Calculated properties

According to PBEsol+D3, GeNaO5Sb (space group C2/c, monoclinic) has a calculated widest gap near the Fermi level of 2.180 eV and a calculated gap between filled and empty levels of 2.180 eV.
At the DD-r2SCANH level, a bromine substitutional on chlorine in Cl4Cs2F2Se (space group I4/mmm, tetragonal) (on 1 of 16 sublattice sites) shows a calculated widest gap near the Fermi level of 5.076 eV and a calculated gap between filled and empty levels of 5.076 eV.
At the DD-r2SCANH level, a phosphorus substitutional on sulfur in FGaS (space group Pnnm, orthorhombic) (on 1 of 8 sublattice sites) shows a calculated widest gap near the Fermi level of 3.392 eV, a calculated gap between filled and empty levels of 3.392 eV, a net spin moment of the cell of 1 μB and a largest spin moment on one atom of 0.419 μB.
According to CAM-B3LYP, Zn substituting for Au in LaAuO3 (space group P21/m) (1 in 6) (remark: doubtful) has a calculated widest gap near the Fermi level of 3.884 eV.
According to MS0, a neutral vacancy on the scandium sublattice (site 2 of 2) in GaN6Sc3Y2 (space group C2/m, monoclinic) (simulation box of 36 atoms) (remark: doubtful: a missing or small moment may come from starting with too little spin, or none) has a calculated widest gap near the Fermi level of 1.438 eV.
At the r2SCAN level, a ruthenium substitutional on bismuth in bismuth oxyselenide (Bi2O2Se) (space group I4/mmm, tetragonal) (6.25% Ru doping) shows a calculated widest gap near the Fermi level of 0.457 eV and a calculated gap between filled and empty levels of 0.457 eV.
At the HSE03 level, a neutral S-on-Se antisite (site 4 of 7) in Sn2Ge2SSe7 (space group P3m1) (36-atom cell) shows a calculated widest gap near the Fermi level of 0.403 eV and a calculated gap between filled and empty levels of 0.403 eV.
According to HSE06, a neutral vacancy on the oxygen sublattice (site 4 of 4) in ordered Mg0.125Zn0.875O (space group C2, monoclinic) (simulation box of 32 atoms) has a calculated widest gap near the Fermi level of 2.619 eV and a calculated gap between filled and empty levels of 2.619 eV.
According to HSE06, FeLiMgO3 (space group C2, monoclinic) has a calculated widest gap near the Fermi level of 3.517 eV, a calculated gap between filled and empty levels of 3.517 eV and a largest spin moment on one atom of 4.141 μB.
According to HSE06, Hg2Zn2OF6 (space group Fd-3m) has a calculated widest gap near the Fermi level of 2.571 eV and a calculated gap between filled and empty levels of 2.571 eV.
At the HSE06 level, Br2CaH (space group P-1, triclinic) shows a calculated widest gap near the Fermi level of 6.415 eV and a calculated gap between filled and empty levels of 6.415 eV.
At the PBEsol level, Al6As18GaIn11 (space group P1, triclinic) shows a calculated widest gap near the Fermi level of 0.282 eV and a calculated gap between filled and empty levels of 0.282 eV.
At the HSE06 level, ordered Cd0.25Hg0.75Te (space group Pmn2_1, orthorhombic) shows a calculated widest gap near the Fermi level of 0.470 eV and a calculated gap between filled and empty levels of 0.470 eV.
According to HISS, a neutral vacancy on the selenium sublattice (site 5 of 5) in Hg3S3Se5Zn5 (space group P3m1, trigonal) (simulation box of 48 atoms) has a calculated widest gap near the Fermi level of 1.441 eV and a calculated gap between filled and empty levels of 1.441 eV.
According to HSE06, a sulfur substitutional on fluorine in F6PdSr (space group R-3m, rhombohedral) (on 1 of 24 sublattice sites) has a calculated widest gap near the Fermi level of 2.501 eV, a calculated gap between filled and empty levels of 2.501 eV, a net spin moment of the cell of 1 μB and a largest spin moment on one atom of 0.632 μB.
According to HSE06, Ca substituting for Bi in skippenite (Bi2Se2Te) (space group R-3m) (1 in 14) has a calculated widest gap near the Fermi level of 1.371 eV and a calculated gap between filled and empty levels of 0.000 eV. Experiment gives undoped Bi2Se2Te (alloy, R-3m) a band gap of 0.25 eV (ARPES at 10-80 K).